DFT results

crystal & space group & system & theory & remark & volume [Å³/atom] & measured \\
\hline
K2TaAlO6 & Fm-3m & -1.5% uniaxial strain along [001] & SOGGA & - & 12 & - \\
FrCrS₂ & R-3m & FM configuration & PBEsol & - & 23 & - \\
Ti₂WPt₃ & P3m1 & external pressure of 3 GPa & PBEsol & - & 15 & - \\
Rh₃ReAs₄ & Pm & +1% isotropic strain within the (001) plane & PBEsol & - & 15 & - \\
Cs2TiWN4 & I-4 & - & PBEsol0+SOC & - & 19 & - \\
TaNbSi₃C₅ & P3m1 & -1% strain applied along the [1-100] axis & r2SCAN & - & 12 & - \\
In₃AlSb₄ & Pmm2 & - & r2SCAN & - & 34 & - \\
In₃Al₃P₂As₄ & P3m1 & - & MACE-MPA-0 (machine-learned potential) & - & 25 & - \\
TiMoCo & P3m1 & - & MACE-MPA-0 (machine-learned potential) & - & 14 & - \\
Ga₂Al₄AsSb₅ & P3m1 & - & GAM & - & 30 & - \\
AgHF2 & P63/mmc & +1.6% biaxial strain in the (0001) plane & HSE06 & - & 15 & - \\
ScPt₂Ge & Cmcm & - & PBEsol & - & 16 & - \\
Cs₂CdZnF₆ & P4/mmm & P4/mmm ordering, 67% unlike pairs & r2SCAN & - & 16 & - \\
NdZnIn₃ & I4mm & - & PBEsol & - & 24 & - \\
TiNbCo₅Pt & Pmm2 & - & PBEsol & - & 12 & - \\
TaMoCo3Cu & R3m & - & SOGGA11 & doubtful & 13 & - \\
triclinic CuWO4 & P-1 & +2% uniaxial strain along [001] & SOGGA & - & 11 & unstrained CuWO4 (P-1): volume = 11.02 Å³/atom (diffraction) \\
1T-hafnium ditelluride & P-3m1 & -1.6% strain applied along the [11-20] axis & rev-vdW-DF2 & - & 29 & - \\
neptunium antimonide & P4/mmm & - & PET-OMat-S (machine-learned potential) & - & 26 & NpSb (Fm-3m): volume = 30.58 Å³/atom (diffraction) \\
In2PAs & P-4m2 & - & GFN1-xTB (tight binding) & - & 27 & - \\
C₇H₅Sb & Pc & - & r2SCAN+D3(BJ) & - & 13 & - \\
LaCoAs & I4₁md & - & HSE06 & doubtful: a missing or small moment may come from starting with too little spin, or none & 20 & - \\
iodine pentafluoride & Cmc2₁ & external pressure of 4 GPa & PET-OMAD-S+D3(BJ) (machine-learned potential) & - & 14 & IF5 (C2/c) at ambient pressure: volume = 15.91 Å³/atom (diffraction) \\
ScNi₄Zn & F-43m & +1.5% isotropic strain within the (001) plane & r2SCAN & - & 13 & - \\